Simulation summary

| formula | space group | system | theory | remark | result | observed |
|---|---|---|---|---|---|---|
| AgP₂ | P2₁/c, No. 14 | +4.5% shear strain between [001] and [010] | PW91 | - | calculated smallest direct gap 0.671 eV | - |
| ZnGeN2 | Ima2 | - | DFT-PBE | - | DOS near EF (about ±0.2 eV) 0.030 states/eV per atom | - |
| Sb2SeTe2 | R3m | +2% uniaxial strain along [11-20] | DFT-HSE06 | - | calculated smallest direct gap 0.588 eV | unstrained Sb2SeTe2 (alloy, R-3m): band gap 0.38 eV (4.2 K, infrared transmission) |
| RbNiSn₃O₈ | Cm, No. 8 | - | PBE+U | - | largest local spin magnetic moment μ_spin 1.470 μB | - |
| InCuH2O2 | C2 | at 12 GPa | DFT-PBEsol | - | longest H–neighbour distance in the first coordination sphere 1.004 angstrom; relative change in volume ΔV/V0 -18.31 % | - |
| In₂MnSnTe₄ | I4̄2m, No. 121 | -1.6% biaxial strain in the (001) plane | MACE-MPA-0 (machine-learned potential) | - | strain-induced change in total energy 1.202 meV/atom; average in-plane normal stress (+ tensile, − compressive) -0.362 GPa | - |
| SnMgO₂ | P2₁/m, No. 11 | - | TPSS | - | conduction-band effective mass 0.64 m_e | - |
| t-HfO₂ | - | -3% biaxial strain in the (001) plane, other dimensions held | MACE-MPA-0 (machine-learned potential) | - | strain-induced change in total energy 40.41 meV/atom; average in-plane normal stress (+ tensile, − compressive) -20.50 GPa | - |
| YNi₉Ga₄ | I4/mcm, No. 140 | - | DFT-PBE | - | enthalpy of formation -0.40 eV atom⁻¹ | - |
| Bi₅SbSe₆ | P3m1, No. 156 | - | GFN1-xTB (tight binding) | - | volume per atom 26.0 A^3/atom | - |
| Pb₃SSe₂ | C2/m, No. 12 | +2.4% biaxial strain in the (001) plane | SevenNet-0 (machine-learned potential) | - | strain-induced change in total energy 5.169 meV/atom; average in-plane normal stress (+ tensile, − compressive) 1.188 GPa | - |
| TaNbO4 | Cmmm | - | SevenNet-l3i5 (machine-learned potential) | without LO-TO splitting | highest phonon wavenumber at q = 0 (without LO–TO splitting) 614 cm⁻¹ | - |